{"formula": "B1 InN (110)", "case": "6.6 Å slab", "xc": "DFT-PBE", "γ_surf [J m-2]": 1.41}
{"formula": "FeB-type SiTi", "sg": "Pnma", "xc": "revPBE", "D(E) averaged from about 0.2 eV below to about 0.2 eV above EF [states/eV per atom]": 0.311}
{"formula": "rhombohedral MoS₂", "case": "two-dimensional (2D) nanosheet, 1-layer-thick film", "xc": "DFT (LDA)", "cleavage energy [J m-2]": 0.21}
{"formula": "monoclinic MoS₄W", "sg": "Cm", "case": "two-dimensional (2D) nanosheet, 2L", "xc": "PBE0@PBE", "calculated direct gap Eg,dir [eV]": 2.946, "expt.": "bulk MoS4W (alloy, P63/mmc): smallest direct gap 1.92 eV (80 K, reflectance)"}
{"formula": "tetragonal FeNi₂ (001)", "sg": "I4/mmm", "case": "5.3 Å slab", "xc": "PET-OMat-S (machine-learned potential)", "γ_surf [J m-2]": 2.30}
{"formula": "tetragonal Hf₃O₈Zr", "sg": "I4̄2m", "xc": "HSE06@PBE", "calculated largest energy gap near the Fermi level [eV]": 6.404, "calculated E_gap (HOMO-LUMO) [eV]": 6.404}
{"formula": "AuCuSb2", "sg": "P-3m1", "case": "(10-10) surface, 11.1 Å film", "xc": "DFT (LDA)", "calculated band gap [eV]": 0.00}
{"formula": "cubic RuTe₂", "sg": "Pa3̄", "case": "Bi_Te defect, substitution level 1/16", "xc": "DFT-PBEsol", "calculated E_gap (HOMO-LUMO) [eV]": 0.000}
{"formula": "rhombohedral GaInO₃", "sg": "R32", "xc": "DFT-PBEsol", "length of lattice vector a [Å]": 5.284, "lattice parameter c [Å]": 13.92}
{"formula": "tetragonal HfO₄Ti", "sg": "I4̄m2", "xc": "DFT-PBE", "remark": "doubtful: it includes the strain energy of another functional's geometry", "mixing energy relative to TiO₂ and HfO₂ in the I41/amd structure [meV/atom]": 28.60}
{"formula": "CoNiGeSi", "sg": "Pmm2", "case": "(110) surface, 4.4 Å film", "xc": "DFT-PBEsol", "average distance from each atom to its closest neighbor [Å]": 2.329, "film thickness measured between the outermost atomic centers [Å]": 2.684, "min. internuclear distance [Å]": 2.301}
{"formula": "Al4HfZrC5", "sg": "Cm", "xc": "rev-vdW-DF2", "D(E) averaged from about 0.4 eV below to about 0.4 eV above EF [states/eV per atom]": 0.154}
{"formula": "Co3Se4", "sg": "C2/m", "case": "(001) surface, 15.8 Å film", "xc": "DFT-PBEsol", "magnetic moment [μB per atom]": 0.11}
{"formula": "monoclinic GeSiTi", "sg": "C2/c", "xc": "DFT (r2SCAN)", "D(E) averaged from about 0.2 eV below to about 0.2 eV above EF [states/eV per atom]": 0.344}
{"formula": "ZrTa2C3", "sg": "P-3m1", "case": "Mn substituting for Zr, 1 in 4", "xc": "DFT-PBEsol", "D(E) averaged from about 0.4 eV below to about 0.4 eV above EF [states/eV per atom]": 0.346, "spin polarization near EF [%]": 0.51, "total magnetization of the cell [μ_B]": 2.553, "largest single-site spin moment (m_max) [μ_B]": 2.468}
{"formula": "monoclinic InLa₂O₆Sc", "sg": "P2₁/c", "xc": "DFT (LDA)", "calculated band gap [eV]": 4.13}
{"formula": "rhombohedral Al₂S₃ (0001)", "sg": "R3̄c", "case": "8.2 Å slab", "xc": "DFT (r2SCAN)", "CBM depth below vacuum [eV]": 4.49}
{"formula": "CoNiSi4", "sg": "R-3m", "case": "neutral Co-on-Ni antisite, 24-atom cell, from the pure elements", "xc": "DFT (LDA)", "formation energy E_f [eV]": -0.31}
{"formula": "trigonal Si₃Sn", "sg": "P3m1", "xc": "GFN1-xTB (tight binding)", "volume per atom [Å^3/atom]": 24.1}
{"formula": "α-Fe (111)", "case": "9.7 Å slab", "xc": "DFT-PBEsol", "magnetic moment [μB per atom]": 2.33}
{"formula": "monoclinic Al₂C₃Zr₅", "sg": "C2/m", "case": "B_C defect (site 2 of 2), substitution level 1/9", "xc": "DFT-PBE", "remark": "doubtful: it includes the strain energy of another functional's geometry", "substitutional energy [eV]": 1.25}
{"formula": "WMoO4", "case": "Cr substituting for Mo in a sheet, 1 in 6", "xc": "DFT-PBEsol", "remark": "doubtful", "ionization potential [eV]": 6.54}
{"formula": "rhombohedral AlGaO₃ (0001)", "sg": "R3̄", "case": "17.9 Å slab", "xc": "HSE06@PBE", "calculated band gap [eV]": 5.30, "expt.": "AlGaO3 (alloy, R-3c): band gap 6.45 eV (film, XPS energy-loss onset)"}
{"formula": "CsI", "case": "slab model of the (001) surface, approximately 12 Å thick, with K on the outermost Cs sites", "xc": "HSE06@PBE", "calculated band gap [eV]": 4.44}